MgMnSnF6 (space group P312)
functional: r2SCAN+U
remark: has imaginary modes; without LO-TO splitting
highest phonon wavenumber at q = 0 (without LO–TO splitting): 426 cm⁻¹

YbBr₂ (space group Pbcn)
functional: r2SCAN+rVV10
remark: without LO-TO splitting
highest phonon wavenumber at q = 0 (without LO–TO splitting): 160 cm⁻¹

MoBa₂O₅ (space group I4mm)
functional: DFT (r2SCAN)
remark: without LO-TO splitting
highest phonon wavenumber at q = 0 (without LO–TO splitting): 895 cm⁻¹

Y₁₅LaO₂₄ (space group C2)
functional: DFT (r2SCAN)
remark: without LO-TO splitting
highest phonon wavenumber at q = 0 (without LO–TO splitting): 588 cm⁻¹

SrHf₄P₆O₂₄ (space group R3̄)
functional: DFT (r2SCAN)
remark: without LO-TO splitting
highest phonon wavenumber at q = 0 (without LO–TO splitting): 1222 cm⁻¹

BaMnPO₄F₂ (space group P2₁/c)
functional: r2SCAN+U
remark: without LO-TO splitting
highest phonon wavenumber at q = 0 (without LO–TO splitting): 1120 cm⁻¹

EuVO4 (space group I41/a)
functional: DFT (r2SCAN)
remark: without LO-TO splitting
highest phonon wavenumber at q = 0 (without LO–TO splitting): 837 cm⁻¹
expt.: EuVO4 (I41/amd): highest zone-centre phonon 878 cm⁻¹ (at 77 K, by Raman scattering, on a single crystal)

V₆Cu₂O₁₅ (space group P1̄)
functional: r2SCAN+U
remark: has imaginary modes; without LO-TO splitting
highest phonon wavenumber at q = 0 (without LO–TO splitting): 995 cm⁻¹

AlMnLa₃S₇ (space group P6₃)
functional: DFT (r2SCAN)
remark: without LO-TO splitting
highest phonon wavenumber at q = 0 (without LO–TO splitting): 480 cm⁻¹

NpCuKS₃ (space group Cmcm)
functional: DFT (r2SCAN)
remark: without LO-TO splitting
highest phonon wavenumber at q = 0 (without LO–TO splitting): 321 cm⁻¹

TeSe₅ (space group C2)
functional: r2SCAN+rVV10
remark: without LO-TO splitting
highest phonon wavenumber at q = 0 (without LO–TO splitting): 231 cm⁻¹

Rb2Hg3Se4 (space group Ibam)
functional: r2SCAN+rVV10
remark: without LO-TO splitting
highest phonon wavenumber at q = 0 (without LO–TO splitting): 242 cm⁻¹

CsMoO₁₁N₃ (space group C2)
functional: DFT (r2SCAN)
remark: without LO-TO splitting
highest phonon wavenumber at q = 0 (without LO–TO splitting): 1630 cm⁻¹

SnTe₃O₈ (space group Ia3̄)
functional: DFT (r2SCAN)
remark: without LO-TO splitting
highest phonon wavenumber at q = 0 (without LO–TO splitting): 847 cm⁻¹

CrSbSe3 (space group Pnma)
functional: r2SCAN+rVV10
remark: without LO-TO splitting
highest phonon wavenumber at q = 0 (without LO–TO splitting): 281 cm⁻¹

SnCrAgSe₄ (space group Imma)
functional: DFT (r2SCAN)
remark: without LO-TO splitting
highest phonon wavenumber at q = 0 (without LO–TO splitting): 269 cm⁻¹